| Formula | Space group | System | Functional | Volume [Å³ per atom] | measured |
|---|---|---|---|---|---|
| Ge₂NbSi₂Ti₃ | Pmmm, No. 47 | - | DFT-LDA | 15 | - |
| Cu₂InO₄Sc | P3̄m1, No. 164 | -1% biaxial strain in the (0001) plane | GGA-PBE | 13 | - |
| Hg2TeS | R-3m | - | CHGNet 0.3.0 (machine-learned potential) | 26 | - |
| CaMg | R-3m | R-3m order | GGA-PBE | 33 | - |
| CdEuP₂Zn | P3m1, No. 156 | +1.5% biaxial strain in the (11-20) plane | MACE-MPA-0 (machine-learned potential) | 22 | - |
| GeSi₅W₃ | Cm, No. 8 | +1.5% uniaxial strain along [010] | r²SCAN | 14 | - |
| MnSe (manganese selenide) | I4̄m2, No. 119 | - | GGA-PBE | 24 | MnSe (P63mc): volume 24.70 Å³/atom (diffraction) |
| ordered Mg₀.₂₅Cd₀.₅Zn₀.₂₅O | Amm2, No. 38 | -1.2% biaxial strain in the (001) plane | MACE-MPA-0 (machine-learned potential) | 14 | - |
| wurtzite cadmium selenide | P6₃mc, No. 186 | - | GGA-PBEsol | 28 | volume 28.05 Å³/atom (diffraction) |
| LiS₂Sb | C2/c, No. 15 | - | PET-MAD-S 1.6+D3(BJ) (machine-learned potential) | 21 | - |
| rock-salt silver chloride | Fm3̄m, No. 225 | -1% biaxial strain in the (001) plane | PET-OMat-S (machine-learned potential) | 22 | unstrained AgCl (Fm-3m): volume 21.33 Å³/atom (diffraction) |
| Ag3Sb | Pmm2 | -1.6% uniaxial strain along [100] | r²SCAN | 20 | unstrained Ag3Sb (Pmm2): volume 18.69 Å³/atom (diffraction) |